Calculations on Sr3RuFe2O9 [P4/mmm] with r²SCAN yield a volumetric mass density of 5.848 g cm⁻³, a mean nearest-neighbour (NN) spacing of 2.085 angstrom, a length of lattice vector a of 3.879 angstrom, a unit-cell parameter c of 11.69 angstrom and a ⟨dNN⟩ (Ru site, 6-fold coordination) of 1.945 angstrom.

With GGA-PBEsol, we obtain for YLi₂SbS₄ [#119] a mean atomic volume of 19.8 Å³/atom.

With HSEsol, we obtain for InAlSe₃ [#160] a calculated VBM–CBM gap of 1.97 eV.

With HSE06, we obtain for InAuZr [#111] a calculated VBM–CBM gap of 0.00 eV.

Calculations on Li₂Au₂La [#139] with r2SCAN+D3(BJ) yield a density of states within about 0.2 eV of the Fermi energy of 0.456 states/eV per atom.

Calculations on rock-salt ZnO [Fm-3m] (-1% uniaxial strain along [111]) with GGA-PBEsol yield a calculated Eg (direct) of 2.264 eV. In experiments on unstrained ZnO (wurtzite, P63mc), the band gap is 3.4 eV (300 K).

With HSE12s+SOC, we obtain for PtNi5Si6 [Pmm2] a calculated VBM–CBM gap of 0.00 eV.

With r2SCAN+rVV10, we obtain for C₃H₃BrN₂Se₃ [#11] a ΔHf of 0.22 eV atom⁻¹.

Calculations on Nb₅TaC₃Se₆ [#8] with r2SCAN+D3(BJ) yield a length of lattice vector a of 5.753 angstrom, a lattice parameter b of 9.966 angstrom, a unit-cell parameter c of 9.255 angstrom, a volumetric mass density of 7.392 g cm⁻³, a mean nearest-neighbour (NN) spacing of 2.383 angstrom and a β (conventional cell) of 102.0 degrees.

With GGA-PBEsol, we obtain for Pd₃ZrTe₂Se₆ [#1] a mean atomic volume of 21.7 Å³/atom.

Calculations on ordered Hf₀.₅Ti₀.₅Ag₅ [#139] (+1% uniaxial deformation along [001], cell otherwise fixed) with HSE06 yield a density of states within about 0.4 eV of the Fermi energy of 0.473 states/eV per atom, an energy relative to the unstrained structure of 0.726 meV per atom and an axial stress under uniaxial loading (tensile positive) of 1.163 GPa.

With GGA-PBEsol, we obtain for tetragonal MnKF₃ [#140] (+1.5% uniaxial strain parallel to [001]) (remark: not the ground state) a mean atomic volume of 14.5 Å³/atom. Measurements on unstrained MnKF3 (Pm-3m) find a volume of 14.65 Å³/atom (293 K, diffraction).

With optB88-vdW, we obtain for WGe2 [I4/mmm] a density of states within about 0.2 eV of the Fermi energy of 0.327 states/eV per atom and an average electron speed at the Fermi level of 4.503 10⁵ m/s.

Calculations on ordered Mg₀.₅Hg₀.₅S [#156] with LDA yield an elastic constant C13 of 50.46 GPa, an elastic constant C33 of 91.16 GPa, an elastic constant C44 of 11.76 GPa, a polycrystalline Poisson's ratio ν (Hill average) of 0.402, a polycrystalline P-wave velocity of 4.011 km s⁻¹ and a vt (polycrystal) of 1.625 km s⁻¹.

Calculations on B₅P₂AsSb₂ [#160] with PET-OMat-S (machine-learned potential) yield a mean atomic volume of 14.8 Å³/atom.

With GGA-PBEsol, we obtain for NiCo₃Fe₃ [#107] a K0 of 216 GPa.

Calculations on Ti₂Hf₂CaSr₂BaO₁₂ [#160] with MACE-MPA-0 (machine-learned potential) yield a mean atomic volume of 13.5 Å³/atom.

Calculations on HgGaSbSe [R3m] with r2SCAN50 yield a calculated Eg (direct) of 2.436 eV.

Calculations on Pb₂Bi₂O₇ [#227] with MACE-MPA-0 (machine-learned potential) yield a ΔHf of -1.20 eV atom⁻¹.

Calculations on Mg3Sb2O8 [Cmce] with GGA-PBEsol yield an electron band mass of 0.30 m0.

Calculations on Ba3ZnP2O [P4/mmm] with r²SCAN yield a mean atomic volume of 31.3 Å³/atom.

Calculations on LuInS3 [Cmc21] with r2SCAN-L (remark: doubtful: it includes the strain energy of another functional's geometry) yield a ΔHf of -1.47 eV atom⁻¹.

Calculations on HfSb [#129] with BEEF-vdW yield a density of states within about 0.2 eV of the Fermi energy of 0.563 states/eV per atom and an average electron speed at the Fermi level of 4.993 10⁵ m/s.

Calculations on VZr₃ [#63] with r²SCAN yield a mean atomic volume of 20.8 Å³/atom.

Calculations on MnKOSe [#129] with BEEF-vdW (remark: not the ground state) yield a ΔHf of -0.77 eV atom⁻¹.

Calculations on Na2InBiCl6 [R3] with r²SCAN yield an electron band mass of 1.73 m0.

Calculations on CsCl-type InLa with HSE06 yield a density of states within about 0.2 eV of the Fermi energy of 0.323 states/eV per atom, an average electron speed at the Fermi level of 5.256 10⁵ m/s, a modulus of rigidity (Hill average) of 25.53 GPa, a polycrystalline Young's modulus (Hill) of 65.67 GPa, an elastic constant C11 of 66.09 GPa and an elastic constant C12 of 43.82 GPa.

With r2SCAN+D4, we obtain for C₁₄H₄S₁₂ [#4] (remark: doubtful: it includes the strain energy of another functional's geometry) a ΔHf of 0.23 eV atom⁻¹.

Calculations on Zn₃LiKO₄ [#8] with GGA-PBEsol yield an electron band mass of 0.28 m0.

With rev-vdW-DF2, we obtain for RuMnSe₂ [#115] a length of lattice vector a of 3.763 angstrom, a unit-cell parameter c of 5.627 angstrom, a volumetric mass density of 6.542 g cm⁻³ and a mean nearest-neighbour (NN) spacing of 2.436 angstrom.

Calculations on Mn₂LaSi₂N [#65] (+1% uniaxial strain parallel to [100]) with GGA-PBEsol yield a net magnetic moment μ of 0.00 μB/atom.

Calculations on Fr2ZnCdAs2 [P-6m2] with SG4 yield a ΔHf of -0.27 eV atom⁻¹.